CrMn3CuO8 (R3m); r2SCAN+U; largest atomic moment 2.80 μB; magnetisation 1.00 T; lead of parallel spins over the best other order 11 meV per magnetic atom
RhMnP (P-62m); DFT (r2SCAN); largest atomic moment 3.68 μB; magnetisation 0.00 T; size of the spin polarisation at Fermi level 0.00 %; lead of parallel spins over the best other order -9 meV per magnetic atom [observed: saturation moment per atom = 1.067 μB (single crystal, 2 K, SQUID magnetometry)]